We ran DFT-PBEsol on NiPtGeSi (Pmc21, #26) (uniaxially strained by +1% along [001]) and found that its calculated VBM–CBM gap is 0.0 eV.
We ran PBEsol+D3(BJ) on CuLiAgS2 (I-4m2, #119) (under 8 GPa pressure) and found that its calculated VBM–CBM gap is 0.0 eV.
We ran DFT-PBEsol on WCeSr2S6 (P4/mmm, #123) (same cell size and shape as Ba2CeWS6) and found that its calculated VBM–CBM gap is 0.0 eV.
When cubic perovskite BZO ((110) plane strained biaxially by +2.4%, remaining dimensions unchanged) is calculated with DFT-PBEsol, the calculated VBM–CBM gap is 2.9 eV. Experiment gives unstrained BaZrO3 (perovskite, Pm-3m) a band gap of 5.0 eV (powder, optical spectroscopy).
When BeInN (P21/c, #14) is calculated with DFT-PBEsol, the calculated VBM–CBM gap is 0.0 eV.
When AlInPAs (R3m, #160) is calculated with PBE0@PBE, the calculated VBM–CBM gap is 2.1 eV.
We ran PBE+D3(BJ) on ReMo2WSe8 (Pmm2, #25) (ε_biax = -1% in the (010) plane) and found that its calculated VBM–CBM gap is 0.0 eV.
We ran AM05 on Mo4S3Se4Te (Pm) (+1% uniaxial strain along [010]) and found that its calculated VBM–CBM gap is 0.5 eV.
We ran TPSS on ZrO2 (P42/nmc) (+1.2% biaxial strain in the (001) plane) and found that its calculated VBM–CBM gap is 4.0 eV. As measured, unstrained ZrO2 (tetragonal, P42/nmc) has a band gap of 5.8 eV.
When GaTaSe4 (Cmmm) is calculated with r2SCAN+rVV10, the calculated VBM–CBM gap is 0.0 eV.
We ran DFT-PBEsol on InScZnO4 (R3m) and found that its calculated VBM–CBM gap is 1.8 eV.
When V4C3N (Pm-3m, #221) (same cell size and shape as Ti4C3N) is calculated with DFT-PBE, the calculated VBM–CBM gap is 0.0 eV.
We ran PBE0@PBE on GaInP2 (P3m1, #156) and found that its calculated VBM–CBM gap is 2.1 eV. Experiment gives GaInP2 (alloy, F-43m) a band gap of 1.9 eV (295 K).
We ran PBE0@PBE on AlGaAs2 (Cm, #8) ((001) plane strained biaxially by +2%, remaining dimensions unchanged) and found that its calculated VBM–CBM gap is 1.9 eV.
When SnZrSr2O6 (Pmm2, #25) is calculated with revTPSS, the calculated VBM–CBM gap is 2.9 eV.
When Al5Ga2As7 (C2, #5) (ε_biax = -3% in the (100) plane) is calculated with PBE0@PBE, the calculated VBM–CBM gap is 2.4 eV.